Computed values

PtAg2 (P-3m1), (10-11) surface, 11.4 Å film by LDA (remark: doubtful: it includes the strain energy of another functional's geometry) => surface formation energy 1.95 J m⁻²
Hf4MoC3N2 (R-3m) by HISS => density of states N(E) averaged over approximately EF ± 0.4 eV 0.182 states/eV per atom
YAlN2 (Pna21, orthorhombic) by LDA => effective mass of electrons 0.84 m₀
MgPb7Se8 (C2/m, monoclinic) by r2SCAN => cell volume per atom 28.4 Å3/atom
RbMgAgTe2(100) slab (I-4m2, tetragonal), 11.2 Å film by HISS+SOC => CBM depth below vacuum 2.82 eV
Fe5Co4(110) slab (I4/mmm, tetragonal), 17.8 Å film by PBEsol => surface formation energy 2.72 J m⁻²
Y8Ag2Ga, thin (100)-oriented layer, about 8 Å thick (on the ordered crystal's own axes), with Cu for the outermost Ag by PBEsol => E_vac − EF 3.14 eV
BaSnPbTe3 (C2/m, monoclinic) by r2SCAN => cell volume per atom 37.1 Å3/atom
Sn6GaGe8C3 (P1, triclinic), far pair by PBEsol => density of states N(E) averaged over approximately EF ± 0.4 eV 0.117 states/eV per atom
MnPd3Au2Ni6 (Pmm2, orthorhombic) by r2SCAN => density of states N(E) averaged over approximately EF ± 0.4 eV 0.896 states/eV per atom, spin polarization P close to the Fermi level -63.28 %, largest local magnetic moment (spin contribution) 3.726 μ_B
ZnGaNO (Pmc21) by r2SCAN => unit-cell edge length a 3.208 Å, b 5.606 Å, cell length c 5.211 Å
ZrPdSn(010) slab (Pnma, orthorhombic), 4.5 Å film by PBEsol => surface formation energy 1.39 J m⁻²
NiCuIn4(101) slab (P4/mmm, tetragonal), 7.1 Å film by PBEsol => E_vac − EF 4.18 eV
YScCu2O4 (C2/m, monoclinic) by r2SCAN => cell volume per atom 14.1 Å3/atom
TiNi2Al5 (I4/mmm), (100) surface, 9.8 Å film by PBEsol => surface formation energy 1.93 J m⁻²
La5In2As (I4/mcm, tetragonal), antimony on the arsenic site, 1 in 4 by r2SCAN => unit-cell edge length a 8.805 Å, cell length c 12.88 Å, average bond length at the dopant site (10 nearest neighbors) 3.496 Å, relative change in volume per atom 1.325 %
In3Ga3P2Sb4 (Cm), Si substituting for In (site 3 of 3), 1 in 9 by PBEsol => substitutional energy 0.29 eV
NaOsO3 (Pnma), (001) surface, 10.6 Å film by HSE06 => density of states N(E) averaged over approximately EF ± 0.2 eV 0.226 states/eV per atom
MgV2Ir3 (P4/mmm) by BLYP => calculated Eg 0.00 eV
Pd7SnSb2 (I4/mmm), neutral Pd interstitial, 30-atom cell, from the pure elements by r2SCAN => formation enthalpy -0.24 eV
Zr4ZnGaC2(11-20) slab (P-6m2, hexagonal), 8.2 Å film by EV93 => density of states N(E) averaged over approximately EF ± 0.2 eV 0.652 states/eV per atom
RbAgH2Br4(010) slab (I222, orthorhombic), 8.1 Å film by TASK => calculated Eg^dir 5.166 eV
Mn2FeAl3(110) slab (P4/mmm, tetragonal), 6.0 Å film by r2SCAN (remark: doubtful) => E_vac − EF 4.65 eV
Zr2TiMoC4 (C2/m, monoclinic) by PBEsol => density of states N(E) averaged over approximately EF ± 0.4 eV 0.335 states/eV per atom
forsterite (Mg2SiO4) (Pnma) by PBEsol => cell volume per atom 10.4 Å3/atom; vs measured: volume = 10.37 Å³/atom (295 K, diffraction)
Rb2NiSb2, thin (100)-oriented layer, about 7 Å thick (on the ordered crystal's own axes), with Bi for the outermost Sb by PBEsol => ionisation energy 2.48 eV
Nb5Mo4 (P-3m1), (10-10) surface, 7.8 Å film by r2SCAN+SOC => density of states N(E) averaged over approximately EF ± 0.2 eV 0.873 states/eV per atom
Nb3Pd (Pm-3n, cubic), neutral hydrogen at an interstitial site, 32-atom cell, Nb-rich by mBEEF (remark: doubtful: it includes the strain energy of another functional's geometry) => formation enthalpy 0.00 eV
Sr2FeNiO6 (Fm-3m, cubic), manganese on the iron site, 1 in 4 by r2SCAN (remark: doubtful) => substitutional energy -1.22 eV
Zr2Ge(100) slab (I4/mmm, tetragonal), 5.8 Å film by r2SCAN+rVV10 => density of states N(E) averaged over approximately EF ± 0.2 eV 1.113 states/eV per atom
Ba2LaRuO6 (R-3, rhombohedral) by HSE06 (remark: not the ground state) => calculated largest spacing between adjacent energy levels near the Fermi level 2.261 eV, calculated energy separation between the highest filled and lowest empty states 2.261 eV, largest local magnetic moment (spin contribution) 1.906 μ_B; vs measured: Ba2LaRuO6 (P-1): ordered moment = 1.96 μB (powder, for Ru, neutron diffraction)
Pd6NiIn5(001) slab (Immm, orthorhombic), 6.5 Å film by PET-OMat-S (machine-learned potential) => surface formation energy 0.69 J m⁻²